First-principles data

GFN1-xTB (tight binding) run on B6NP4As (P3m1, #156), P = 5 GPa finished: volume = 10.9 Å³/atom
PBEsol run on TiAgLaO4 (P4/nmm, #129), P = 3 GPa finished: volume = 12.7 Å³/atom; vs measured: TiAgLaO4 (P4/nmm) at ambient pressure: volume = 13.31 Å³/atom (diffraction)
HSE06 run on WZrCaO6 (P312, #149) finished: volume = 13.6 Å³/atom
LDA run on CO2 (carbon dioxide) (Pbcn, #60), P = 2 GPa finished: volume = 10.8 Å³/atom; vs measured: CO2 (Pa-3) at ambient pressure: volume = 14.82 Å³/atom (150 K, diffraction)
MS-B86bl run on Al4Ni2CoW (P4/mmm, #123) finished: volume = 12.8 Å³/atom
HSE06+D3 run on CSe2 (P42/mnm) finished: volume = 35.7 Å³/atom
PBEsol run on In7P6Sb (Cm, #8) finished: volume = 26.5 Å³/atom
r2SCAN+rVV10 run on Au3Mo (R-3m, #166) finished: volume = 16.7 Å³/atom